- ordered Si1.5Ge1.5N4 (Pm), ε_biax = +2.25% in the (010) plane, all other strains zero: GGA-PBEsol calculated smallest direct gap 2.621 eV
- AlIn2GaO6 (R3), (0001) plane strained biaxially by -4.5%: GGA-PBE calculated smallest direct gap 2.302 eV
- CsRbSn2Br6 (P4/mmm): HSE06 calculated smallest direct gap 1.196 eV
- YSc2InN4 (P2/m): GW (G₀W₀@PBE) calculated smallest direct gap 1.528 eV
- ordered Sn0.2Si0.8 (Cm), (010) plane strained biaxially by +1%: HSE06@PBE calculated smallest direct gap 1.016 eV
- orthorhombic lithium magnesium nitride, (100) plane strained biaxially by -3%: LDA calculated smallest direct gap 2.202 eV; vs measured: unstrained LiMgN (alloy, Fm-3m): band gap = 3.3 eV
- Ba2AlTaO6 (barium aluminum tantalate) (P4/mmm): HSEsol calculated smallest direct gap 2.576 eV
- ordered ZnS0.5Se0.5 (P3m1): revPBE+D3(BJ) calculated smallest direct gap 1.667 eV
- hexagonal GST147 (P-3m1): GGA-PBE (remark: doubtful: the gap is so narrow that the bands may be crossed or inverted) calculated smallest direct gap 0.098 eV
- zinc-blende aluminum monophosphide: GGA-PBEsol calculated smallest direct gap 2.975 eV; vs measured: smallest direct gap = 3.62 eV (zincblende, 298 K)
- GaAl5P3As3 (P3m1), (0001) plane strained biaxially by +2%: PBE0@PBE calculated smallest direct gap 2.654 eV
- ordered InP0.75As0.25 (Cm), (001) plane strained biaxially by +1%: HSE06@PBE calculated smallest direct gap 0.883 eV